Crystal	Symmetry	System	Functional	Remark	Result	measured
B3 BeS	-	uniaxial strain ε = +0.75% along [001]	HSE06@PBE	-	calculated band gap 4.06 eV	unstrained BeS (F-43m): band gap = 5.5 eV
W2V2S7Se	Pm	-	PBE+D3(BJ)	-	volume 17.3 Å³ per atom	-
Ba2MgB6O12	R-3	-	DFT-PBE	-	electron effective mass 0.53 electron masses	-
potarite (PdHg)	P4/mmm	+3% biaxial strain in the (001) plane	DFT-PBE	-	volume 18.3 Å³ per atom	unstrained PdHg (P4/mmm): volume = 16.95 Å³/atom (diffraction)
GeC	Cm	at the lattice parameters of SiC	DFT-PBE	doubtful	density of states within about 0.2 eV of the Fermi level 0.166 states/eV per atom	-
copper osmium nitride (Cu4OsN4)	P-43m	-	DFT-PBEsol	-	density 8.435 g/cm³; mean distance to the nearest neighbour 1.948 Å; lattice constant a 4.619 Å; mean distance from the Cu site to its first shell of neighbours 2.146 Å	-
ordered Sn0.5Si0.5O2	Cmmm	-3% isotropic strain within the (100) plane	MACE-MPA-0 (machine-learned potential)	without LO-TO splitting	highest zone-center phonon 898 cm⁻¹	-
Co3O4	Fd-3m	-2.25% biaxial strain in the (111) plane	SevenNet-l3i5 (machine-learned potential)	not the ground state	energy relative to the unstrained cell 8.183 meV/atom; mean in-plane stress, positive in tension -6.125 GPa	-